formula & symmetry & system & functional & remark & result & measured \\
\hline
AgAuAl2S4 & I-4 & - & LDA & - & electron effective mass m* 0.18 m₀ & - \\
trigonal calcium zinc oxide CaZnO₂ & P3₁21, No. 152 & - & MACE-MPA-0 (machine-learned potential) & - & bulk modulus 97 GPa & - \\
tetragonal Zr-Li-Pd-Ag compound Zr₈LiPdAg₂ & I4/mmm, No. 139 & +1.5% [100]/[001] shear strain & HSE06 & - & calculated band gap 0.00 eV & - \\
hexagonal Nb-Cu compound NbCu₂ & P6/mmm, No. 191 & in the NbAu₂ lattice & GGA-PBEsol & doubtful & e-ph resistivity at 300 K (I ∥ ab) 78.99 μΩ-cm & - \\
chalcopyrite ZnGeSb2 & I-42d & - & PET-MAD-S 1.6 (machine-learned potential) & - & V/N 28.5 Å³/atom & - \\
orthorhombic beryllium cadmium oxide BeCd₂O₃ & Imm2, No. 44 & under biaxial strain of -2.4% in the (001) plane, other dimensions fixed & r²SCAN & without LO-TO splitting & highest phonon wavenumber at q = 0 (without LO–TO splitting) 812 cm^-1 & - \\
tetragonal magnesium ruthenium germanide MgRu₂Ge₂ & I4/mmm, No. 139 & - & N12 & - & wavenumber of the lowest-lying optical phonon at the Brillouin zone centre (negative if imaginary) 132.9 cm^-1 & - \\
Pd7Cu & Fm-3m & - & HSE06 & - & wavenumber of the lowest-lying optical phonon at the Brillouin zone centre (negative if imaginary) 99.53 cm^-1 & - \\
cubic magnesium zinc sulfide MgZn₃S₄ & P4̄3m, No. 215 & in the Zn₃CdS₄ lattice & GGA-PBEsol & - & calculated Eg^dir 2.196 eV & Zn0.75Mg0.25S (alloy, P63mc): band gap 3.95 eV (film, 300 K, optical transmission) \\
rhombohedral magnesium zinc sulfide MgZnS₂ & R3̄m, No. 166 & - & HSE06 & - & calculated Eg^dir 3.348 eV & - \\
monoclinic cesium sodium indium iodide Cs₂NaInI₄ & P2/m, No. 10 & - & MVS & - & electron effective mass m* 0.60 m₀ & - \\
rhombohedral nickel oxide NiO₂ & R3̄m, No. 166 & - & HSE06+D3 & - & V/N 10.1 Å³/atom & - \\